DFT results

## zinc-blende CdTe (space group F-43m, no. 216)
r2SCAN results
cell volume per atom: 35 Å³/atom
experimental value: volume = 34.01 Å³/atom (diffraction)

## HgTe (space group R-3m, no. 166)
r²SCAN+D4 results
cell volume per atom: 35 Å³/atom
experimental value: HgTe (F-43m): volume = 34.01 Å³/atom (diffraction)